First-principles data

When Ta3O7F (Cmmm) is measured, a = 6.478, b = 10.496, c = 3.907 Å (on the paper's own axes). Ta3O7F (space group Cmmm) was studied in HSE, where its cell length a equals 6.435 angstrom, its b equals 10.71 angstrom, its unit-cell parameter c equals 3.834 angstrom, its density equals 8.471 g/cm³, its mean NN distance equals 1.965 angstrom and its shortest interatomic distance equals 1.917 angstrom.
a (001)-oriented scheelite LiYF4 surface (film thickness 10.7 Å) was studied in r²SCAN, where its ionization potential equals 9.20 eV.